Calculated properties

Crystal; Symmetry; System; Theory; Remark; Result; experiment
anatase TiO2; I41/amd; at 3 GPa; DFT-LDA; -; volume 10.9 Å³/atom; TiO2 (I41/amd) at ambient pressure: volume 12.01 Å³/atom (diffraction)
AlBN2; No. 160; -3% isotropic strain within the (11-20) plane; DFT-LDA; -; calculated smallest direct gap 3.801 eV; -
HfNbC2; I41/amd; -; GGA-PBEsol; -; bulk modulus 286 GPa; -
Al2CuAg; No. 123; -; GGA-PBEsol; -; volume 14.7 Å³/atom; -
Hg2SSe; No. 156; -; GGA-PBEsol; -; bulk modulus 55 GPa; -
ZnMgO2; No. 8; -; rigid-ion Morse (force field); -; volume 11.8 Å³/atom; -
fluorite-type PtAl2; Fm-3m; +4.5% biaxial strain in the (110) plane, other dimensions held; GGA-PBEsol; -; "lowest optical phonon at the zone centre (negative if imaginary) 183.0 cm⁻¹; electron-phonon coupling constant λ 0.450; electrons' mean free path at 300 K 11.57 nm"; -
Rb6Te2Se; No. 71; -; DFT-LDA; -; "shear modulus (Hill average) 6.21 GPa; Young's modulus (Hill average) 16.49 GPa; highest zone-centre vibration of the computed cell 107.0 cm⁻¹; energy of mixing from Rb2Se and Rb2Te in the Fm-3m structure 4.877 meV/atom; Poisson's ratio (Hill average) 0.329; longitudinal speed of sound in a polycrystal 2.627 km/s"; -
Co2HfSi2; I4/mmm; -; SCAN; -; volume 12.9 Å³/atom; -
Rb2HgO2; I4/mmm; on the lattice of Cs2HgO2; GLLB-SC; doubtful; hole mass (harmonic mean over directions) 3.820 m_e; -
hawleyite (cadmium(II) sulfide); -; +3% isotropic strain within the (001) plane; GGA-PBEsol; doubtful; "mean electronic relative permittivity 6.532; mean lattice thermal conductivity at 300 K 15.67 W/(m K); lattice thermal conductivity across the c axis at 300 K 16.41 W/(m K); lattice thermal conductivity along the c axis at 300 K 14.19 W/(m K); mean lattice thermal conductivity at 300 K with a single isotope of each element 16.52 W/(m K); long-wavelength refractive index (mean over directions) 2.556"; "CdS (phase not stated): thermal conductivity 20 W/(m K) (along c, 300 K, impurities at least 1e16 cm-3); unstrained CdS (P63mc): thermal conductivity 20 W/(m K) (300 K, approximate); unstrained CdS (greenockite, P63mc): thermal conductivity 14 W/(m K) (in the basal plane); unstrained CdS (hawleyite, F-43m): refractive index 2.5 (at 589 nm); unstrained CdS (zincblende, F-43m): electronic permittivity 5.27"
magnesium germanium nitride (MgGeN2); No. 166; -; GGA-PBEsol; -; "hole mass (harmonic mean over directions) 0.693 m_e; shear modulus (Hill average) 152.9 GPa; Young's modulus (Hill average) 365.2 GPa; elastic constant C11 456.5 GPa; elastic constant C12 115.0 GPa"; -
C11b CuHf2; -; -; r²SCAN; -; "resistivity times mean free path, ρλ (in the basal plane) 16.31 10⁻¹⁶ Ω m²; resistivity times mean free path, ρλ (along c) 28.11 10⁻¹⁶ Ω m²"; -
rock-salt hafnium monoboride; No. 225; -; WC; -; "density of states within about 0.2 eV of the Fermi level 0.537 states/eV per atom; mean Fermi velocity 6.909 10⁵ m/s"; -
CuAu-ordered AlGaAs2; No. 115; uniaxial [001] strain of +0.8%; GGA-PBE; doubtful; mean electron effective mass 0.08 m_e; -
ZrHfC2; No. 141; -; PW91; doubtful: it includes the strain energy of another functional's geometry; formation energy -1.00 eV/atom; -